Calculated properties

ZrWO5 (space group Pmm2), at 5 GPa by PET-MAD-S 1.6 (machine-learned potential) -> volume per atom 12.7 A^3/atom
LiScO2 (space group I4_1/amd) by MACE-MPA-0+D3(BJ) (machine-learned potential) -> volume per atom 10.1 A^3/atom
Bi8Se3S (space group P3m1), +0.8% [0001] uniaxial strain by GGA-PBE -> volume per atom 31.5 A^3/atom
SnSiO4 (space group Cmmm), -0.8% [100] uniaxial strain by GGA-PBEsol -> volume per atom 9.9 A^3/atom
NbW (space group R-3m) by PET-OMAD-S (machine-learned potential) -> volume per atom 16.5 A^3/atom
monoclinic BaBiO3 (space group C2/m), -1.2% equibiaxial strain in (010) by MACE-MPA-0 (machine-learned potential) -> volume per atom 17.0 A^3/atom [experimental value: unstrained BaBiO3 (C2/m): volume = 16.35 Å³/atom (diffraction)]
Sn2Si4CGe5 (space group P3m1) by GGA-PBE -> volume per atom 22.4 A^3/atom
Pt3Ni2Ge2Si3 (space group Cmmm), at 4 GPa by PBE+D3(BJ) -> volume per atom 14.1 A^3/atom
SnGe5N8 (space group R-3m), at 4 GPa by DFT-LDA -> volume per atom 10.1 A^3/atom
GeTiO4 (space group F-43m) by PET-OMat-S (machine-learned potential) -> volume per atom 23.1 A^3/atom
FeCoCu (space group P3m1) by GGA-PBEsol -> volume per atom 10.8 A^3/atom
Al3NO3 (space group R-3m) by PET-OMat-S+D3(BJ) (machine-learned potential) -> volume per atom 9.2 A^3/atom